Formula & Space group & Case & Method & Remark & Result & experiment \\
\hline
Al1 Gd1 & - & (110) surface slab, ~8 Å thick & DFT (r2SCAN) & - & density of electronic states g(E) within roughly 0.2 eV on either side of the Fermi level 0.520 states/eV per atom; spin polarisation in the vicinity of the Fermi level 37.61 %; maximum spin magnetic moment on a single atom 7.033 Bohr magnetons & - \\
Al3 V2 & P4/m, no. 83 & - & DFT (r2SCAN) & - & density of electronic states g(E) within roughly 0.4 eV on either side of the Fermi level 0.633 states/eV per atom & - \\
C1 N1 Nb1 Ti1 & P$\bar{6}$m2, no. 187 & - & PET-MAD-S 1.6 (machine-learned potential) & - & single-crystal elastic constant C44 129.4 GPa; ν$_{VRH}$ 0.291 & C1 N1 Nb1 Ti1 (alloy, Fm-3m): Poisson's ratio = 0.22 (sound velocity) \\
Ni4 Si4 Zr3 & Immm, no. 71 & Ti$_{Zr}$ (12-fold site), sublattice concentration 1/9 & DFT (LDA) & - & density of electronic states g(E) within roughly 0.4 eV on either side of the Fermi level 0.438 states/eV per atom & - \\
Au5 Ta1(010) slab & Amm2, no. 38 & 7.0 Å thick & HSEsol & doubtful & density of electronic states g(E) within roughly 0.2 eV on either side of the Fermi level 0.265 states/eV per atom & - \\
Co4 Pt3 & I4/mmm, no. 139 & - & MACE-MPA-0 (machine-learned potential) & - & ΔH$_f$ -0.05 eV per atom & - \\
Al2BP2As & P3m1 & (11-20) surface, 7.4 Å film & DFT (r2SCAN) & - & valence band maximum below the vacuum level 5.55 eV & - \\
Ti4FeNi & Cmmm & (010) surface, 14.3 Å film & DFT (r2SCAN) & doubtful & density of electronic states g(E) within roughly 0.2 eV on either side of the Fermi level 0.879 states/eV per atom; spin polarisation in the vicinity of the Fermi level 23.95 %; maximum spin magnetic moment on a single atom 1.644 Bohr magnetons & - \\
HfRh3B & Pm-3m & - & DFT (r2SCAN) & - & calculated gap between the highest occupied and lowest unoccupied levels 0.000 eV & - \\
Ga1 O1 Sc3(110) slab & Cmcm, no. 63 & 9.5 Å thick & r2SCAN+D3(BJ)-ATM & - & surface energy γ 1.64 J/m2 & - \\
Al4 Ir1 Ni2 Rh1 & P4/mmm, no. 123 & Co$_{Ni}$, sublattice concentration 1/8 & PET-OMat-S (machine-learned potential) & - & substitutional energy 0.10 eV & - \\
Ca2 Mg1 Rh2 & C2/m, no. 12 & - & DFT (PBEsol) & - & Debye temperature from elastic wave velocities 293.3 K & - \\
Sb2OS2 & Cmc21 & (110) surface, 3.7 Å film & DFT (PBEsol) & - & valence band maximum below the vacuum level 5.70 eV & - \\
Ca2Pd2Si & Fdd2 & Ta substituting for Ca, 1 in 12 & r2SCAN+rVV10 & doubtful: it includes the strain energy of another functional's geometry & substitutional energy 3.43 eV & - \\
Ba3 Ga2 Pd2(100) slab & Immm, no. 71 & 8.7 Å thick & DFT (r2SCAN) & - & density of electronic states g(E) within roughly 0.2 eV on either side of the Fermi level 0.738 states/eV per atom & - \\
Au3 Rh2 Zn4(10$\bar{1}$0) slab & P$\bar{3}$m1, no. 164 & 11.1 Å thick & DFT (PBEsol) & - & vacuum work function 4.78 eV & - \\
Ag2 Cu1 Ni1 O4 & P2/m, no. 10 & - & vdW-DF & - & density of electronic states g(E) within roughly 0.4 eV on either side of the Fermi level 0.592 states/eV per atom & - \\
C1 Ge1 Hf3 N1 & P$\bar{3}$m1, no. 164 & - & DFT (LDA) & - & density of electronic states g(E) within roughly 0.4 eV on either side of the Fermi level 0.317 states/eV per atom & - \\
Ti3VC2N2 & Cm & - & hybrid DFT (HSE06) & - & density of electronic states g(E) within roughly 0.2 eV on either side of the Fermi level 0.325 states/eV per atom & - \\
CaIn2SnTe4 & P2/m & neutral Ca interstitial, 32-atom cell, from the pure elements & DFT (PBEsol) & - & E$_{form}$ -1.10 eV & - \\
HfTi5Ga6 & Immm & (001) surface, 11.9 Å film & DFT (PBEsol) & - & surface energy γ 1.66 J/m2 & - \\
Ag1 Fr4 Na3 S4 & C2/m, no. 12 & - & hybrid DFT (HSE06) & doubtful: it includes the strain energy of another functional's geometry & ΔH$_f$ -0.85 eV per atom & - \\
C2 Sc4 Se1 Sn1(11$\bar{2}$0) slab & P$\bar{6}$m2, no. 187 & 8.5 Å thick & DFT (r2SCAN) & - & calculated min. direct gap 0.294 eV & - \\
RbSr2BiO5 & Immm & F substituting for O (6-fold site), 1 in 20 & r2SCAN+D3(BJ)-ATM & doubtful: it includes the strain energy of another functional's geometry & substitutional energy -0.60 eV & - \\